| crystal | space group | theory | remark | maximum zone-center phonon frequency (no LO-TO splitting) [cm-1] | observed |
|---|---|---|---|---|---|
| ZnSb2F12 | P-1 | r2SCAN+rVV10 | without LO-TO splitting | 707 | - |
| Ba2MgSb2 | Ibam | r2SCAN+rVV10 | without LO-TO splitting | 265 | - |
| MgIn2HfO6 | R3 | r2SCAN | without LO-TO splitting | 669 | - |
| C15b ZrNi5 | - | r2SCAN | without LO-TO splitting | 398 | - |
| TlFeS2 | C2/m | r2SCAN | without LO-TO splitting | 387 | - |
| BaSbF6 | C2/m | r2SCAN | without LO-TO splitting | 535 | - |
| CsBePO4 | Pnma | r2SCAN | has imaginary modes; without LO-TO splitting | 1206 | - |
| Ni2AlO4 | Imma | r2SCAN+U | has imaginary modes; without LO-TO splitting | 709 | - |
| TbMoB4 | Pbam | r2SCAN | without LO-TO splitting | 865 | - |
| CuWO3F2 | P2_1/m | r2SCAN | without LO-TO splitting | 1009 | - |
| Ba2Ir3O8 | C2/m | r2SCAN | without LO-TO splitting | 645 | - |
| SrTeO4 | Pbcn | r2SCAN | without LO-TO splitting | 789 | - |
| L12 Fe3Ga | - | r2SCAN | without LO-TO splitting | 308 | - |
| SrB4S7 | Pmn21 | r2SCAN | without LO-TO splitting | 782 | - |
| Ba3CaIr2O9 | P-3m1 | r2SCAN | without LO-TO splitting | 772 | - |
| cubic GeV4S8 | - | r2SCAN | without LO-TO splitting | 432 | highest zone-centre phonon 454.9 cm⁻¹ (cubic lacunar spinel, single crystal, 100 K, infrared reflectivity) |
| Ba4InNb3O12 | Im-3m | r2SCAN | has imaginary modes; without LO-TO splitting | 766 | - |
| Cd2BeO3 | Cmc2_1 | r2SCAN | without LO-TO splitting | 757 | - |
| GdFe4B | P6/mmm | r2SCAN | without LO-TO splitting | 604 | - |
| elpasolite Cs2NaLaBr6 | Fm-3m | r2SCAN+rVV10 | has imaginary modes; without LO-TO splitting | 193 | - |
| CuSO4 | P2_1/m | r2SCAN+rVV10 | without LO-TO splitting | 1213 | CuSO4 (Pnma): highest zone-centre phonon 1195 cm⁻¹ (powder, Raman) |
| Ba3HfTi2O9 | P-3m1 | r2SCAN | has imaginary modes; without LO-TO splitting | 778 | - |
| La2NiAlO6 | C2/m | r2SCAN+U | without LO-TO splitting | 711 | - |
| CuNb2O6 | C2 | r2SCAN | without LO-TO splitting | 864 | - |